Crystal, Space group, Case, Theory, Remark, Result, experiment
In2S3, C2/m, -, MACE-MPA-0+D3(BJ) (machine-learned potential), -, lowest optical phonon at the zone centre (negative if imaginary) 27.31 cm⁻¹, -
rhombohedral calcium magnesium selenide (CaMgSe2), R3m, -, MS2, -, volume 23 Å³/atom, -
cubic intermetallic VWNbRu, F-43m, -, LDA, doubtful, mean Fermi velocity 2.919 10⁵ m/s, -
TiS2, C2/m, -, GW (G₀W₀@r2SCAN), -, calculated band gap 0.8 eV, "TiS2 (P-3m1): band gap = 0.2 eV (approximate, degenerate semiconductor)"
rhombohedral sodium lead cadmium chloride (Na2PbCdCl6), R3, +1% uniaxial strain along [1-100], GW (G₀W₀@HSE06), -, calculated band gap 5.9 eV, -
tetragonal copper titanium telluride (Cu4TiTe4), I-42m, at 4 GPa, r²SCAN, -, volume 22 Å³/atom, -
Co3Al, Fm-3m, -, EAM (force field), without LO-TO splitting, highest zone-center phonon frequency 332 cm-1, -
Al4PAs3, Pmm2, -3% uniaxial strain along [001], LDA, -, "energy relative to the unstrained cell 4.545 meV/atom; uniaxial stress, positive in tension -2.121 GPa", -
PbSi4C, Imm2, -1.2% uniaxial strain along [010], r²SCAN, -, "density of states within about 0.2 eV of the Fermi level 0.244 states/eV per atom; energy relative to the unstrained cell 1.156 meV/atom; uniaxial stress, positive in tension -1.660 GPa", -
monoclinic Ti2Ta2CN3, Pm, -, MACE-MPA-0 (machine-learned potential), -, lowest optical phonon at the zone centre (negative if imaginary) 110.4 cm⁻¹, -
trigonal Th2N2Se, P-3m1, -1% uniaxial strain along [1-100], PBEsol+SOC, -, calculated band gap 1.1 eV, -
orthorhombic Sn2CSi5, Cmm2, -, HSE06, doubtful: it includes the strain energy of another functional's geometry, formation energy 0.4 eV/atom, -
layered LiRhO2, R-3m, -, vdW-DF-C09, -, volume 9 Å³/atom, -
Hf3ZrCN3, Pm-3m, "+1.6% biaxial strain in the (110) plane, other dimensions held", r²SCAN, without LO-TO splitting, highest zone-center phonon frequency 550 cm-1, -
cubic intermetallic TaPtGa, F-43m, -, r²SCAN, -, mean electron effective mass 0.22 m_e, -
trigonal ordered TiS1.5Te0.5, P3m1, -, r²SCAN, doubtful: it includes the strain energy of another functional's geometry, formation energy -1.3 eV/atom, -
TaCo2In, Fm-3m, -, MACE-MPA-0 (machine-learned potential), -, volume 14 Å³/atom, -
rhombohedral lanthanum platinum silicide (LaPt2Si), R-3m, -, r²SCAN, -, formation energy -1.1 eV/atom, -
triclinic GaAgP2Se2S4, P1, -, r2SCAN+D3(BJ), -, volume 22 Å³/atom, -
rhombohedral magnesium lutetium cobalt oxide (MgLu2CoO6), R-3, -, PBEsol+DMFT, -, largest lasting moment of a d shell in the paramagnet 0.991 μB; largest instantaneous moment of a d shell 1.532 μB, -
δ-AuSn, P63/mmc, +1% uniaxial strain along [0001], PBEsol, -, volume 23 Å³/atom, unstrained AuSn (P63/mmc): volume = 22.35 Å³/atom (diffraction)
trigonal cesium rubidium iodide (Cs2RbI3), P-3m1, -, LDA, -, calculated band gap 3.9 eV, -
trigonal Al6As5Sb, P3m1, +1.5% biaxial strain in the (0001) plane, GFN1-xTB (tight binding), -, "energy relative to the unstrained cell 3.778 meV/atom; mean in-plane stress, positive in tension 1.776 GPa", -
Sr3Ti2SnO9, P-3m1, -1.2% uniaxial strain along [11-20], HSE06, -, calculated band gap 4.2 eV, -
rhombohedral calcium cadmium zinc sulfide (CaCd2ZnS4), R3m, -, r²SCAN, -, mean electron effective mass 0.20 m_e, -
cubic intermetallic NbZnCu4, F-43m, -, PET-OMat-S (machine-learned potential), -, formation energy 0.1 eV/atom, -
trigonal MoNbSe3Te, P3m1, -1% biaxial strain in the (0001) plane, r2SCAN+D3(BJ), -, calculated band gap 0.0 eV, -
orthorhombic intermetallic La2Pd3, Immm, -, HSE06, -, density of states within about 0.2 eV of the Fermi level 0.545 states/eV per atom, -
rhombohedral lanthanum platinum nickel silicide (LaPtNiSi), R3m, on the lattice of LaPtNiAl, r²SCAN, -, mean distance to the nearest neighbour 2.624 Å; mean distance from the Si site to its 6 nearest neighbours 2.508 Å, -
Cd2SnSiAsSb3, P1, -, TASK, -, mean electron effective mass 0.05 m_e, -
rhombohedral strontium lanthanum tin oxide (SrLa2SnO6), R3, -, PBEsol, -, volume 16 Å³/atom, -
rhombohedral Zr3S2Se4, R3, -, GFN1-xTB (tight binding), doubtful: it relaxed to a cell whose proportions differ from the given one's by over 8%, elastic constant C33 54.56 GPa; elastic constant C44 7.80 GPa; Poisson's ratio (Hill average) 0.328, -